Simulation summary

Fe2Te (P-3m1), sheet, 2 layers by HSE12s => calculated band gap E_g 0.00 eV
In5NP3As (Cm) by MS1 => calculated band gap E_g 0.00 eV
V3W2Al (101) surface (P4/mmm), 11.7 Å film by hybrid DFT (HSE06) => calculated band gap E_g 0.00 eV
K2NbCl6 (10-10) surface (P-3m1), 11.9 Å film by HISS+SOC => calculated band gap E_g 0.00 eV
Zr2CoNi (010) surface (P2_1/m), 8.0 Å film by HISS => calculated band gap E_g 0.00 eV
Ta5Ga3, (100)-oriented film, about 10 Å thick, with In for the outermost Ga by MGGAC => calculated band gap E_g 0.00 eV
Zr3NbPd2 (101) surface (P4/mmm), 12.7 Å film by BEEF-vdW => calculated band gap E_g 0.00 eV
Ti4MoIr5 (110) surface (P4/mmm), 6.1 Å film by DFT (PBEsol) => calculated band gap E_g 0.00 eV
Ga7N3Sb4 (R3) by hybrid DFT (HSE06) => calculated band gap E_g 0.58 eV
W2CoNi (C2/m) by DFT (r2SCAN) => calculated band gap E_g 0.00 eV
Mo5Al3 (001) surface (I4/mcm), 11.1 Å film by hybrid DFT (HSE06) => calculated band gap E_g 0.00 eV
TaTcIrAl (F-43m) by r2SCAN+SOC => calculated band gap E_g 0.00 eV
In2Al3P5 (100) surface (C2), 8.9 Å film by HSEsol => calculated band gap E_g 1.51 eV
Y3PtPd2In3 (10-10) surface (P-62m), 6.6 Å film by hybrid DFT (HSE06) => calculated band gap E_g 0.00 eV
FrKCl2 (11-20) surface (R-3m), 4.7 Å film by HSE12s+SOC => calculated band gap E_g 5.59 eV
HfO2 (P42/nmc), (100) surface, 8.9 Å film by DFT (PBEsol) (remark: doubtful: the cell's symmetry or starting geometry may have kept it from a lower structure) => calculated band gap E_g 3.26 eV; vs experiment: bulk HfO2 (monoclinic, P21/c): band gap 5.8 eV
NaReF6 (001) surface (Fm-3m), 8.4 Å film by DFT (PBEsol) => calculated band gap E_g 0.00 eV
ZrBr2 (R-3) by HLE16 (remark: doubtful: the cells may differ in a second way, such as a distortion that only some of them made, so their differences needn't come from the stated change) => calculated band gap E_g 0.00 eV
SrBe2PAs (I4mm) by HSE03 => calculated band gap E_g 1.11 eV
HgZnS2 (I-42d) by DD-RSH-CAM => calculated band gap E_g 1.90 eV
Ca3Hf2TaN6 (C2/m) by hybrid DFT (HSE06) => calculated band gap E_g 0.00 eV
CuP2BiSe6 (R-3), two-dimensional crystal, 1 layer by HSEsol => calculated band gap E_g 2.28 eV; vs experiment: bulk CuP2BiSe6 (P-31c): band gap 1.2 eV (powder, 295 K, diffuse reflectance)
RbZnP (11-20) surface (P6_3/mmc), 10.1 Å film by hybrid DFT (HSE06) => calculated band gap E_g 1.83 eV
Zr3Ir (I-42m) by DFT (r2SCAN) => calculated band gap E_g 0.00 eV; vs experiment: band gap 0 eV (a metal, no gap)